DFT results

LDA run on CuAu-ordered InGaSb2 (P-4m2), neutral Ga-on-In antisite, 32-atom cell, from the pure elements (remark: doubtful) finished: formation energy = -0.08 eV
PBE run on GaAl3P2Sb2 (R3m), (11-20) surface, 8.3 Å film finished: surface energy = 0.49 J/m2
PBE run on Ge2 W1 (I4/mmm) finished: volume = 15.4 Å³/atom
HSE06@PBE run on Ca4 O1 P1 Sb1(100) surface (I4mm), 9.1 Å thick film finished: theoretical band gap = 0.71 eV
HSE06@PBE run on hexagonal LaCl3 (P63/m), (0001) surface, 6.6 Å film finished: theoretical band gap = 6.45 eV [experiment: bulk LaCl3 (P63/m): band gap = 7.0 eV]
rev-vdW-DF2 run on B2 C1 Lu1 Ni2 (I4/mmm) (remark: doubtful: it includes the strain energy of another functional's geometry) finished: formation energy = -0.53 eV/atom
PBEsol run on Se1 Sn2 Te1 (C2/m) finished: volume = 28.4 Å³/atom
PET-OMat-S (machine-learned potential) run on Cd2 Se1 Te1(11-20) surface (P3m1), 4.4 Å thick film finished: surface energy = 0.15 J/m2
r²SCAN+D3(BJ) run on 4H-GaSe, ultrathin sheet, 3-layer slab finished: ionization potential = 5.55 eV [experiment: GaSe (phase not stated): ionisation energy = 5.4 eV]
LDA+U run on Cu1 O1(101) surface (P4₂/mmc), 5.0 Å thick film finished: work function = 5.77 eV [experiment: Cu1 O1 (C2/c): work function = 5.34 eV (photoelectric threshold of semiconductor, surface possibly not fully clean)]
WC run on LuScSbBi (R3m) finished: theoretical band gap = 0.00 eV
LDA run on Ag9 Bi1 Ga1 In1 (P3), neutral V_Ag (next to 8 Ag, 1 Bi, 1 Ga and 2 In), 36-atom supercell finished: density of states within about 0.4 eV of the Fermi level = 0.323 states/eV per atom
PBEsol run on Pb1 Se5 Sn4(100) surface (I4/mmm), 8.5 Å thick film finished: electron affinity = 3.88 eV
LDA run on Co1 Ge1 Pt1 Si1 (P4mm) (remark: doubtful: it includes the strain energy of another functional's geometry) finished: formation energy = -0.38 eV/atom
PBE+D3 run on Cd2P3 (C2/m) finished: density of states within about 0.4 eV of the Fermi level = 0.294 states/eV per atom
PBE+D3(BJ) run on Hf1 Se4 Zr1 (C2/m) finished: lattice constant a = 13.71 Å, lattice constant b = 3.729 Å, lattice constant c = 6.447 Å, density = 6.685 g/cm³, mean distance to the nearest neighbour = 2.671 Å, β of the conventional cell = 118.0 °
PET-MAD-S 1.6 (machine-learned potential) run on F3 H1 Na4 (Pm-3m) finished: volume = 12.3 Å³/atom
SCAN run on Cd1 N2 Si1(11-20) surface (R3m), 9.4 Å thick film finished: electron affinity = 4.58 eV
mBJ run on Ba2 O6 Sn1 Zr1 (P4/mmm), N_O (next to 2 Sn), doped with 16.7% nitrogen finished: net spin moment of the cell = 1 μB, largest spin moment on one atom = 0.727 μB
PBEsol run on Mg4 O5 Zn1, slab cut parallel to the (100) plane, parent-cubic {211} orientation, with a thickness of about 9 Å finished: ionization potential = 4.41 eV
PBEsol+D3(BJ) run on Al1 As4 Ga3(010) surface (Cm), 9.9 Å thick film (remark: doubtful: it includes the strain energy of another functional's geometry) finished: surface energy = 0.92 J/m2
PBEsol run on Al2 Ga5 In1 P8 (I-4) finished: density = 3.827 g/cm³, mean distance to the nearest neighbour = 2.369 Å, lattice constant a = 5.499 Å, lattice constant c = 21.96 Å, mean distance from In to its 4 nearest neighbours = 2.506 Å, mean distance from Ga to its 4 nearest neighbours = 2.362 Å
r2SCAN run on Ga1 P1, Te_P, 1 in every 27 substituted finished: lattice constant a = 5.474 Å, mean distance from the doped site to its 4 nearest neighbours = 2.642 Å, change in volume per atom = 1.215 %
PBE run on Al8 As7 P1 (Cm) finished: density = 3.452 g/cm³, mean distance to the nearest neighbour = 2.457 Å, lattice constant a = 13.37 Å, lattice constant b = 4.034 Å, lattice constant c = 13.97 Å, β of the conventional cell = 100.0 °